orthorhombic Li<sub>2</sub>ZnGeO<sub>4</sub> [Pmn2<sub>1</sub>, orthorhombic] / MACE-MPA-0 (machine-learned potential) / volume per atom: 11.3 Å^3/atom
hexagonal Sr<sub>2</sub>AgPdAu<sub>8</sub> [P-6m2, hexagonal] / r2SCAN meta-GGA / volume per atom: 21.0 Å^3/atom
YScSn [P4/nmm] / SevenNet-0 (machine-learned potential) / volume per atom: 27.0 Å^3/atom
trigonal HfZrC [P3m1, trigonal] / DFT (PBEsol) / volume per atom: 16.5 Å^3/atom
orthorhombic TaNbNi<sub>2</sub> [Imma, orthorhombic] / DFT (PBEsol) / volume per atom: 14.1 Å^3/atom
Rh4Cu [R-3m] / r2SCAN meta-GGA / volume per atom: 13.4 Å^3/atom
orthorhombic Zr<sub>2</sub>ZnN [Cmcm, orthorhombic] / DFT (PBEsol) / volume per atom: 15.2 Å^3/atom
monoclinic Eu<sub>4</sub>NiPtCu<sub>2</sub>Al<sub>8</sub> [Cm, monoclinic] / SevenNet-l3i5 (machine-learned potential) / volume per atom: 20.3 Å^3/atom
Na [Im-3m] / AM05 / volume per atom: 36.3 Å^3/atom [observed: volume 37.71 Å³/atom (5 K, diffraction)]
Ti2Ir [I4/mmm] / DFT (PBEsol) / volume per atom: 14.9 Å^3/atom
rhombohedral Co<sub>3</sub>Ni [R-3m, rhombohedral] / MEAM (force field) / volume per atom: 11.0 Å^3/atom
monoclinic V<sub>2</sub>SeS<sub>3</sub>H<sub>2</sub> [Pm, monoclinic] / r2SCAN+D3(BJ) / volume per atom: 13.5 Å^3/atom
Cs4TeHI [I4mm] / r2SCAN meta-GGA / volume per atom: 48.0 Å^3/atom
monoclinic Hf<sub>2</sub>Zr<sub>4</sub>Pt<sub>3</sub>AuNi<sub>2</sub>Al<sub>6</sub> [Cm, monoclinic] / HSE06 hybrid DFT / volume per atom: 17.1 Å^3/atom
orthorhombic In<sub>5</sub>PAs<sub>4</sub> [Imm2, orthorhombic] / PET-MAD-S 1.6 (machine-learned potential) / volume per atom: 27.9 Å^3/atom
lithium azide (LiN3) [C2/m] / r2SCAN+rVV10 / volume per atom: 10.4 Å^3/atom
monoclinic Fr<sub>5</sub>BrClI<sub>3</sub> [Cm, monoclinic] / PET-MAD-S 1.6 (machine-learned potential) / volume per atom: 55.2 Å^3/atom
PbCdSn2TeSe3 [Pmmm] / r2SCAN meta-GGA / volume per atom: 27.9 Å^3/atom
rutile-type IrO<sub>2</sub> / vdW-DF3-opt2 / volume per atom: 10.8 Å^3/atom [observed: volume 10.68 Å³/atom (diffraction)]
tetragonal SrCuGe [I4<sub>1</sub>md, tetragonal] / SevenNet-0 (machine-learned potential) / volume per atom: 23.3 Å^3/atom
LiCaSn [P-6m2] / DFT (PBEsol) / volume per atom: 24.2 Å^3/atom
monoclinic Pd<sub>5</sub>Se<sub>4</sub> [P2<sub>1</sub>/c, monoclinic] / DFT (PBEsol) / volume per atom: 18.2 Å^3/atom
rhombohedral Ga<sub>13</sub>C<sub>2</sub> [R-3m, rhombohedral] / optB88-vdW / volume per atom: 20.5 Å^3/atom
tetragonal CaNi<sub>2</sub>Ga<sub>2</sub> [I4/mmm, tetragonal] / r2SCAN meta-GGA / volume per atom: 16.4 Å^3/atom
trigonal Ba<sub>4</sub>Al<sub>3</sub>InSn<sub>4</sub>H<sub>4</sub> [P3m1, trigonal] / HSE06 hybrid DFT / volume per atom: 24.9 Å^3/atom
L21 Ni<sub>2</sub>CuSn / r2SCAN meta-GGA / volume per atom: 13.0 Å^3/atom [observed: volume 13.05 Å³/atom (diffraction)]
tetragonal SrLa<sub>3</sub>LiMg [I4/mmm, tetragonal] / DFT (PBEsol) / volume per atom: 33.5 Å^3/atom
Zr3Pd5 [P4/mmm] / DFT (PBEsol) / volume per atom: 17.1 Å^3/atom
tetragonal KMnCl<sub>3</sub> [P4/mbm, tetragonal] / r2SCAN meta-GGA (remark: not the ground state) / volume per atom: 24.8 Å^3/atom
InAl3SbAs3 [Pmm2] / mBEEF / volume per atom: 25.7 Å^3/atom
tetragonal Na<sub>2</sub>CdSiS<sub>4</sub> [I-42m, tetragonal] / DFT-LDA / volume per atom: 19.4 Å^3/atom
monoclinic Sc<sub>6</sub>SiSe<sub>3</sub>S<sub>2</sub> [C2/m, monoclinic] / PET-OMAD-S (machine-learned potential) / volume per atom: 18.8 Å^3/atom